Calculated properties

Q: What does revPBE+D3 give for marcasite-type ruthenium diphosphide?
A: The atomic volume is 14.0 Å^3/atom.
As measured, RuP2 (Pnnm) has a volume of 14.42 Å³/atom (diffraction).

Q: What does hybrid DFT (HSE06) give for C15 ScIr2?
A: The atomic volume is 16.5 Å^3/atom.
Experiment gives it a volume of 16.53 Å³/atom (diffraction).

Task: estimate the optB86b-vdW result for orthorhombic Mo2BC (molybdenum borocarbide) (No. 63).
Answer: atomic volume 10.3 Å^3/atom

Task: estimate the r2SCAN+rVV10 result for Cs2HfF6 (P-3m1).
Answer: atomic volume 18.8 Å^3/atom
Measurements on it find a volume of 19.65 Å³/atom (diffraction).

Q: What does RPBE give for hexagonal La1 Os2 (No. 194)?
A: The atomic volume is 19.7 Å^3/atom.
When La1 Os2 (Fd-3m) is measured, the volume is 19.29 Å³/atom (diffraction).

Q: What does RPBE give for cubic NaI (sodium iodide) (No. 225)?
A: The atomic volume is 37.7 Å^3/atom.
Experimentally, NaI (Fm-3m) has a volume of 33.90 Å³/atom (diffraction).

Q: What does PBE0 give for D024 TiNi3?
A: The atomic volume is 11.3 Å^3/atom.
Measurements on it find a volume of 11.67 Å³/atom (diffraction).

Task: estimate the B3LYP result for danburite (CaSi2B2O8).
Answer: atomic volume 10.8 Å^3/atom
Experimentally, it has a volume of 10.45 Å³/atom (298 K, diffraction).

Q: What does MS2 give for tetragonal RuO2 (ruthenium oxide) (No. 136)?
A: The atomic volume is 10.4 Å^3/atom.
As measured, it has a volume of 10.45 Å³/atom (diffraction).

Q: What does rVV10 give for Bi12GeO20 (I23)?
A: The atomic volume is 16.5 Å^3/atom.
Experiment gives it a volume of 15.82 Å³/atom (diffraction).

Q: What does PBE0 give for tremolite Ca2Mg5Si8O22(OH)2?
A: The atomic volume is 11.2 Å^3/atom.
Experiment gives Ca2Mg5Si8O22(OH)2 (C2/m) a volume of 11.03 Å³/atom (diffraction).

Q: What does hybrid DFT (HSE06) give for HgCdSBr (Cmmm)?
A: The atomic volume is 29.0 Å^3/atom.